[HSE06] alpha-BeH2 in Ibam: length of lattice vector a = 4.117 angstrom, b-axis lattice constant = 8.925 angstrom, c lattice constant = 7.618 angstrom; vs measured: a = 4.16, b = 9.082, c = 7.707 Å (diffraction, on the paper's own axes)
[r2SCAN] trippkeite CuAs2O4: formation energy from the elements = -1.1 eV atom⁻¹
[BEEF-vdW] α-NbO2 in I41/a: polycrystalline shear modulus G = 81.1 GPa, E_iso = 214 GPa, ν_iso = 0.322, elastic modulus C11 = 323 GPa, elastic modulus C12 = 124 GPa, elastic modulus C13 = 145 GPa; vs measured: shear modulus 97.7 GPa (tetragonal, 298 K, Hill average from single-crystal constants, ultrasonic pulse), Poisson's ratio 0.318 (tetragonal, 298 K, Hill average from single-crystal constants, ultrasonic pulse), C11 433 GPa (single crystal, 293 K), C12 93 GPa (low-temperature phase (distorted rutile), at low temperature), C13 171 GPa (low-temperature phase (distorted rutile), single crystal, low temperature)
[r2SCAN+D4] Fe2Ge3 in P-4c2: formation energy from the elements = 0.1 eV atom⁻¹
[revTPSS] CdO in Fm-3m: volume per atom = 13 Å3/atom; vs measured: volume 12.95 Å³/atom (diffraction)
[PBE+D3] GaTlTe2 in I4/mcm: calculated min. direct gap = 0.33 eV
[BLYP] CuAl2-type FeGe2: length of lattice vector a = 6.063 angstrom, c lattice constant = 5.074 angstrom; vs measured: a = 5.899 Å (CuAl2 type)
[PBE0] EuF2 in Fm-3m (remark: in its own antiferromagnetic order): magnetic moment per atom = 0.0 μ_B/atom
[rev-vdW-DF2] MnNa2Ge2Se6 in I4/mcm: formation energy from the elements = -0.5 eV atom⁻¹
[PBE0] Pb2KCl5 in P2_1/c (remark: it relaxed far from the starting structure): bulk modulus K = 18 GPa
[r2SCANh] scheelite-type MoBaO4 (remark: the highest polar mode's): ωTO(Γ) = 826 cm-1
[revPBE] Sr in Fm-3m: magnetic moment per atom = 0.1 μ_B/atom